Simulation summary

[HSE12] Ba₂F₅ (Ibam, no. 72): V/N = 17.0 Å³ per atom
[PBEsol] Sn₄S₅ (I4/m, no. 87), (110) biaxial strain, ε = -1.2%: V/N = 23.5 Å³ per atom
[LDA] sulphur (S) (P3₂21, no. 154) (remark: doubtful: it relaxed to a cell whose proportions differ from the given one's by over 8%): V/N = 21.0 Å³ per atom; vs experiment: S (Fddd): volume 25.32 Å³/atom (diffraction)
[HSE06] ZrSr₆O₈ (Fm3̄m, no. 225), under 8 GPa: V/N = 16.2 Å³ per atom
[PBEsol] AlGaLi₂O₄ (I4̄, no. 82): V/N = 10.4 Å³ per atom
[r²SCAN] Tl₂CaBr₄ (C2/m, no. 12): V/N = 34.7 Å³ per atom
[PBEsol] Al₃PAs₂ (P6₃mc, no. 186): V/N = 22.0 Å³ per atom
[r²SCAN] Au₂RuZr (P4/mmm, no. 123): V/N = 16.9 Å³ per atom
[PET-MAD-S 1.6+D3(BJ) (machine-learned potential)] CdI2-type tin(IV) selenide: V/N = 26.1 Å³ per atom; vs experiment: volume 25.73 Å³/atom (diffraction)
[r²SCAN] SrAg2Zn (R3m): V/N = 24.4 Å³ per atom
[PET-OMAD-S+D3(BJ) (machine-learned potential)] Al₂In₃As₂P₃ (Imm2, no. 44): V/N = 23.6 Å³ per atom
[r²SCAN] Hg₄Te₃Se (P4̄3m, no. 215): V/N = 34.0 Å³ per atom